First-principles data

With AFQMC on cohesion (against r²SCAN), we obtain for F6MgSi (space group R-3) a change in cohesive energy on going from DFT to auxiliary-field QMC of -0.01 eV per atom.
Calculations on CuP2S6V (space group P1) with spin-polarised G0W0@HSE06 yield a separation between the conduction band edge and the lowest unoccupied d level in G₀W₀ starting from HSE06 of 0.00 eV.
With DFT (r2SCAN), we obtain for AgGaMgTe3 (51-2) (space group Cm) an E_surf of 0.30 J/m².
With DFT (r2SCAN), we obtain for Ba2CoGe4Ni4 (space group C2/m) (remark: the magnetic order is undecided) a maximum local moment m_max of 1.69 μB, a magnetisation μ_0M of 0.09 T, an absolute value of the spin polarization at E_F of 9 % and a magnetic energy difference ΔE = E_other − E_FM (lowest-energy other order) of -1.6 meV per magnetic atom.
Calculations on Zn3V2O8 (space group Cmce) with DFT (r2SCAN) yield a shear modulus of elasticity of 52 GPa and a Young modulus of 138 GPa.
With DFT (r2SCAN), we obtain for Cu2RbS3 (010) (space group Cmcm) a work function Φ of 2.65 eV.
Calculations on BeGeP2 (space group I-42d) with DFT (r2SCAN) yield a shear modulus of elasticity of 71 GPa and a Young modulus of 169 GPa.
Calculations on HfN4Zr2 (space group Cmcm) with hybrid DFT (HSE06) yield a calculated smallest direct gap of 0.99 eV, a volumetric mass density of 8.21 g/cm3 and an E_hull (compound itself excluded from the hull) of 58 meV per atom.
Calculations on As3CaNi4 (201) (space group Pnma) (spin polarisation off) with DFT (r2SCAN) yield an E_surf of 0.88 J/m².
With DFT (r2SCAN), we obtain for La3Pd4Zn4 (001) (space group Immm) an E_surf of 1.08 J/m².
With DFT (r2SCAN), we obtain for monazite-type O4PTb (011) (remark: 4f levels left out) a VBM depth below vacuum of 7.47 eV.
With the RPA on the volume (on r²SCAN's orbitals), we obtain for half-Heusler LiMgP (space group F-43m) a V_0 (RPA) of 17.69 Å³/atom.
Calculations on CuS8Sc5 (space group F-43m) with hybrid DFT (HSE06) yield a HSE06 Young's modulus of 74 GPa, a shear modulus of elasticity of 28 GPa, a K of 76 GPa, a minimum shear modulus of 19.6 GPa and a lowest Poisson's ratio ν for any loading and transverse direction of 0.117.
Calculations on the (10-17) surface of KScTe2 (space group R-3m) with DFT (r2SCAN) yield an E_surf of 0.33 J/m².
With DFT (r2SCAN), we obtain for orthorhombic GdNiO3 an atomic volume of 10.7 Å³/atom.
Measurements on O5V2 (C2/m) find a volume of 12.42 Å³/atom (diffraction). With r²SCAN+rVV10, we obtain for O5V2 (space group C2/m) an atomic volume of 12.3 Å³/atom.
Calculations on CCo2GaY (space group Cmcm) with DFT (r2SCAN) yield a volumetric mass density of 7.00 g/cm3, an E_hull (compound itself excluded from the hull) of 39 meV per atom, a crystal binding energy relative to isolated atoms of 5.14 eV per atom and a DOS at E_F of 0.53 per eV per atom.
With derived from r²SCAN and from the RPA on formation and cohesion (on r²SCAN's orbitals), we obtain for A-type Y2O3 (space group P-3m1) a formation energy difference (RPA − DFT) of -0.044 eV per atom.
With r²SCAN+rVV10, we obtain for Cs2Se4Te (space group C2/m) a net spin moment of 0.00 μB/atom.
Calculations on the (0001) surface of rucklidgeite (PbBi2Te4) (space group R-3m) with r²SCAN+rVV10 yield an E_surf of 0.15 J/m².
Calculations on UZrC2 (space group R-3m) with DFT (r2SCAN) yield a maximum local moment m_max of 0.84 μB, a magnetisation μ_0M of 0.00 T, an absolute value of the spin polarization at E_F of 0.00 % and a magnetic energy difference ΔE = E_other − E_FM (lowest-energy other order) of -21 meV per magnetic atom.
With DFT (r2SCAN), we obtain for Co4K10O9 (space group P1) a maximum local moment m_max of 2.24 μB, a magnetisation μ_0M of 0.00 T and a magnetic energy difference ΔE = E_other − E_FM (lowest-energy other order) of -57 meV per magnetic atom.
Calculations on anti-K2NiF4-type Ca4OSb2 with r²SCAN+rVV10 yield a net spin moment of 0.00 μB/atom.
With r²SCAN+rVV10, we obtain for In3AlP4 (space group P-43m) an atomic volume of 24.1 Å³/atom.